- cubic WFe5 (F-43m): DFT (r2SCAN) volume 12 Å³ per atom
- orthorhombic VCr2 (Cmcm): DFT (r2SCAN) volume 13 Å³ per atom
- trigonal CsInSnCl6 (P312): r2SCAN+rVV10 volume 35 Å³ per atom
- Li4NAt (Pbcm): DFT (r2SCAN) volume 19 Å³ per atom
- K2ThSnS4 (P2/m): r2SCAN+rVV10 volume 28 Å³ per atom
- tetragonal Mg3HfRh4 (P4/mmm): DFT (r2SCAN) volume 15 Å³ per atom
- tetragonal EuIn2Pb (P4/mmm): DFT (r2SCAN) volume 27 Å³ per atom
- hexagonal GeTaS2 (P6_3/mmc): DFT (r2SCAN) volume 20 Å³ per atom
- tetragonal Zn2AuGaTe4 (I-42m): r2SCAN+rVV10 volume 29 Å³ per atom
- K2AlP2S7 (C2/m): r2SCAN+rVV10 volume 24 Å³ per atom
- rhombohedral SrAl3(BO3)4 (R32): DFT (r2SCAN) volume 9 Å³ per atom
- hohmannite (Fe2O(SO4)2·8H2O): r2SCAN+U+rVV10 volume 9 Å³ per atom [experiment: volume = 9.30 Å³/atom (diffraction)]
- orthorhombic Sr2AgAu (Amm2): DFT (r2SCAN) volume 30 Å³ per atom
- YScTe (P4/nmm): r2SCAN+rVV10 volume 25 Å³ per atom
- monoclinic AgNiS4 (P2/c): DFT (r2SCAN) volume 19 Å³ per atom
- Sc2InAl (Pmmm): DFT (r2SCAN) volume 21 Å³ per atom
- orthorhombic Ta4BTe8 (Pbam): r2SCAN+rVV10 volume 26 Å³ per atom [experiment: volume = 25.30 Å³/atom (diffraction)]
- orthorhombic MoP2O6(P2O7) (P2_12_12_1): DFT (r2SCAN) volume 13 Å³ per atom
- Co3Mn3V2O16 (P1): r2SCAN+U volume 10 Å³ per atom
- cubic EuRh2 (Fd-3m): DFT (r2SCAN) volume 18 Å³ per atom [experiment: volume = 17.73 Å³/atom (diffraction)]
- rhombohedral Na3Li3CoCl8 (R-3m): r2SCAN+U volume 20 Å³ per atom
- monoclinic Y3AuSn3 (C2/m): DFT (r2SCAN) volume 26 Å³ per atom
- tetragonal ordered Hg0.5Cd0.5Se (I-42d): r2SCAN+rVV10 volume 29 Å³ per atom
- monoclinic CaLa2Ni4Ga2 (C2/m): DFT (r2SCAN) volume 19 Å³ per atom